Calculated properties

MnCaGe2O7 (space group #5) by r²SCAN+U -> electron m* at 25° relative to [101] 0.70 m_0, effective electron mass in the b direction 1.4 m_0, electron m* at 4° relative to [10−1] 29 m_0
Au2Pt3Ca8 (space group #65) by DFT-r2SCAN -> real permittivity ε′ at 633 nm -8.7, Im(ε) at 633 nm 9.0
Sr3Se2S (space group #71) by r²SCAN+rVV10 shifted to the HSE06 gap -> n_∞ 2.14, high-frequency dielectric constant ε_∞ 4.59, refractive index at 589 nm 2.24, long-wavelength refractive-index anisotropy 0.001, Δn at 589 nm 0.002, ν_d 16
TiZrCa2As4 (space group #10) by DFT-r2SCAN -> enthalpy of formation -1.28 eV atom⁻¹
MgTe (space group #166) by r²SCAN+rVV10 -> NN Mg–Te separation 2.79 Å
ThSi2-type BaGe2 (space group #141) by DFT-r2SCAN -> absolute value of the nuclear quadrupole coupling constant of germanium 58.3 MHz, highest-frequency Ge NQR line 9.10 MHz
RuNi4Hf (space group #216) by DFT-r2SCAN -> C11 334 GPa, C12 151 GPa, C44 114 GPa
LaMg6Cu2 (space group P4/mmm) by DFT-r2SCAN -> NN Cu–Cu separation 2.44 Å, NN Mg–Cu separation 2.72 Å, NN Mg–Mg separation 3.06 Å, NN La–Cu separation 3.30 Å
Ti2Rh5Si (space group Pbam) by DFT-r2SCAN -> bare conduction-electron plasma energy E_p 2.61 eV, smallest eigenvalue of the unscreened plasma frequency tensor 1.99 eV, energy of the lowest plasmon mode 22.53 eV, fraction of incident sunlight absorbed by an opaque specimen 43 %, fraction of daylight transmitted by a 10-nm-thick film 13 %, hyperbolic bandwidth 0.00 eV
Fr2SeF6 (space group #164) by DFT-r2SCAN -> average volume of francium atoms by Bader partitioning 38.0 Å³, average volume of selenium atoms by Bader partitioning 9.6 Å³, average volume of fluorine atoms by Bader partitioning 16.1 Å³
AlAg4Mg5 (space group #123) by DFT-r2SCAN -> enthalpy of formation -0.15 eV atom⁻¹
CuPt5Rh4 (space group #123) by DFT-r2SCAN -> NN Pt–Cu separation 2.65 Å, NN Rh–Pt separation 2.73 Å, NN Pt–Pt separation 2.74 Å
ThPd3K2S6 (space group #69) by r²SCAN+rVV10 -> average volume of potassium atoms by Bader partitioning 21.4 Å³, average volume of palladium atoms by Bader partitioning 19.8 Å³, average volume of thorium atoms by Bader partitioning 20.3 Å³, average volume of sulfur atoms by Bader partitioning 27.6 Å³
C16H14N4NiO6S4 (space group #2) by r²SCAN+rVV10 -> average volume per atom 10.9 Å³ per atom [experiment: volume = 11.37 Å³/atom (173 K, diffraction)]
Au2La6O (space group #14) by DFT-r2SCAN -> number of interstitial electrons per formula unit 0.16
Ca2Au2Sn (space group P4/mbm) by DFT-r2SCAN -> Drude plasma frequency 4.82 eV, rms band velocity at the Fermi level 8.09 ×10⁵ m/s, electrical resistivity times electron MFP 17.9 ×10⁻¹⁶ Ω m², lowest Drude plasma frequency 4.21 eV, largest principal plasma frequency 5.84 eV, ρλ along the most favorable axis 12.4 ×10⁻¹⁶ Ω m²
Ba2FeCmO6 (space group Fm-3m) by r²SCAN+U -> mean ε2 over 800–2500 nm (interband only, no Drude term) 7.7
MnMoZr (space group #74) by DFT-r2SCAN -> bulk modulus B_0 149 GPa
Li3Cr2O5 (space group P-1) by DFT-HSE06 -> computed smallest valence-to-conduction band separation at the same k-point 2.00 eV
Ti2NiN (space group Cmcm) by DFT-r2SCAN -> computed E_gap 0.00 eV
K3Te2S (space group #189) by r²SCAN+rVV10 -> average Bader charge of K 0.80 e, average Bader charge of Te -0.79 e, average Bader charge of S -0.82 e
TiN4O12 (space group #14) by r²SCAN+rVV10 shifted to the HSE06 gap -> n_∞ 1.77, high-frequency dielectric constant ε_∞ 3.12, refractive index at 589 nm 1.81, long-wavelength refractive-index anisotropy 0.034, Δn at 589 nm 0.038, ν_d 27
SnAu14Mg (space group #38) by DFT-r2SCAN -> Drude plasma frequency 5.81 eV, rms band velocity at the Fermi level 8.77 ×10⁵ m/s, electrical resistivity times electron MFP 13.8 ×10⁻¹⁶ Ω m², lowest Drude plasma frequency 5.54 eV, largest principal plasma frequency 6.02 eV, ρλ along the most favorable axis 13.2 ×10⁻¹⁶ Ω m²
CuPdLa4 (space group #124) by DFT-r2SCAN -> magnetization M 0.00 μB/atom
inverse perovskite PbBa3O by r²SCAN+rVV10 -> volume-normalised absorption cross-section of a small spherical particle in water over 400–700 nm 17 μm²/μm³, volume-normalised absorption cross-section of a small spherical particle in water over 700–1350 nm 5.4 μm²/μm³
PdK2Br2Cl2 (space group #25) by r²SCAN+rVV10 -> enthalpy of formation -1.49 eV atom⁻¹
EuHfP2O8 (space group #12) by DFT-r2SCAN -> Eu 5d orbital occupancy per atom 0.6, VBM-referenced center of mass of the occupied Eu 5d partial DOS -7.19 eV, Eu 4f orbital occupancy per atom 7.0, VBM-referenced center of mass of the occupied Eu 4f partial DOS -0.08 eV, Hf 5d orbital occupancy per atom 1.5, VBM-referenced center of mass of the occupied Hf 5d partial DOS -8.15 eV
Ga2Cu2PdNiHf2 (space group #115) by DFT-r2SCAN -> average Bader charge of Hf 1.59 e, average Bader charge of Ni -0.88 e, average Bader charge of Pd -1.15 e, average Bader charge of Cu -0.50 e, average Bader charge of Ga -0.08 e
PbCs2F8 (space group #12) by r²SCAN with spin–orbit coupling -> valence-band spin-splitting energy 0.00 meV, spin-splitting parameter α of the valence band 0.00 eV Å, spin splitting of the conduction band 0.00 meV, spin-splitting coefficient α_CB 0.00 eV Å
Sc3In (space group Pmmn) by DFT-r2SCAN -> logarithmic volume derivative of the magnetic moment 0.05, bulk modulus (K) 66.5 GPa
WTeCl9 (space group #2) by r²SCAN+U+rVV10 -> conduction-band effective mass 6.60 m_0
La4C2Cl5 (space group Immm) by r²SCAN+rVV10 -> Cl 3p orbital occupancy per atom 5.4, DOS-weighted average of E − E_F over occupied Cl 3p states -5.95 eV